Task: estimate the HSE06 result for monoclinic AlGa3N3P in Pm.
Answer: computed maximum bandgap in the neighbourhood of the Fermi energy 0.785 eV and computed energy of the lowest unoccupied state relative to the highest occupied state 0.785 eV

Task: estimate the HSE06 result for an As atom occupying a Se lattice site (site 2 of 6) in a sheet of Bi2ScSbSe6 (site fraction 1/24).
Answer: computed maximum bandgap in the neighbourhood of the Fermi energy 1.192 eV and computed energy of the lowest unoccupied state relative to the highest occupied state 0.000 eV

Task: estimate the DD-r2SCANH result for Ag substituting for Sr (12-fold site) in Ruddlesden–Popper Sr3Ti2O7 in I4/mmm (1 in 6).
Answer: computed maximum bandgap in the neighbourhood of the Fermi energy 2.193 eV, computed energy of the lowest unoccupied state relative to the highest occupied state 0.000 eV, net magnetic moment of the simulation cell (spin only) 1 μ_B and maximum local spin moment 0.444 μ_B
Experimentally, undoped Sr3Ti2O7 (layered perovskite, I4/mmm) has a band gap of 3.2 eV.

Q: What does CAM-B3LYP give for a Bi atom occupying a S lattice site in monoclinic K2SCl6 in C2/m (site fraction 1/4) (remark: doubtful)?
A: The computed maximum bandgap in the neighbourhood of the Fermi energy is 3.409 eV.

Q: What does HSE06 give for an Ir atom occupying a Sn lattice site in kesterite copper zinc tin sulphide (site fraction 1/4) (remark: doubtful: the run may have ended in a false, metastable or unconverged electronic or spin state)?
A: The computed maximum bandgap in the neighbourhood of the Fermi energy is 0.233 eV and the computed energy of the lowest unoccupied state relative to the highest occupied state is 0.000 eV.

Task: estimate the HISS result for a Br atom occupying an O lattice site (site 4 of 8) in monoclinic silicon(IV) oxide in C2/m (site fraction 1/24) (remark: doubtful).
Answer: computed maximum bandgap in the neighbourhood of the Fermi energy 2.780 eV
When undoped SiO2 (quartz, P3121) is measured, the band gap is 9.0 eV (approximate).

Q: What does PBEsol give for a neutral Te-on-Se antisite (site 2 of 4) in Pb6SnSe4Te3 in Cm (42-atom cell)?
A: The computed maximum bandgap in the neighbourhood of the Fermi energy is 0.217 eV and the computed energy of the lowest unoccupied state relative to the highest occupied state is 0.217 eV.

Q: What does r2SCAN+rVV10 give for Al6N2P3As in Cm?
A: The computed maximum bandgap in the neighbourhood of the Fermi energy is 1.039 eV and the computed energy of the lowest unoccupied state relative to the highest occupied state is 1.039 eV.

Q: What does HSE06 give for a S atom occupying an O lattice site in cubic magnesium actinium nickel oxide (MgAc2NiO6) in Fm-3m (site fraction 1/24)?
A: The computed maximum bandgap in the neighbourhood of the Fermi energy is 1.796 eV and the computed energy of the lowest unoccupied state relative to the highest occupied state is 1.796 eV.

Q: What does HSE06 give for B-tantalum(V) oxide in C2/c?
A: The computed maximum bandgap in the neighbourhood of the Fermi energy is 4.640 eV and the computed energy of the lowest unoccupied state relative to the highest occupied state is 4.640 eV.
When Ta2O5 (Amm2) is measured, the band gap is 4.0 eV (powder, diffuse reflectance).

Task: estimate the r2SCAN result for Mo substituting for As in Cu3As2O8 in P-1 (1 in 4) (remark: not the ground state).
Answer: computed maximum bandgap in the neighbourhood of the Fermi energy 0.937 eV and computed energy of the lowest unoccupied state relative to the highest occupied state 0.000 eV

Q: What does r2SCAN give for a Si atom occupying a W lattice site in α-tungstic oxide in P4/nmm (site fraction 1/8)?
A: The computed maximum bandgap in the neighbourhood of the Fermi energy is 1.184 eV and the computed energy of the lowest unoccupied state relative to the highest occupied state is 0.000 eV.
In experiments on WO3 (P21/c), the band gap is 2.8 eV (n-type).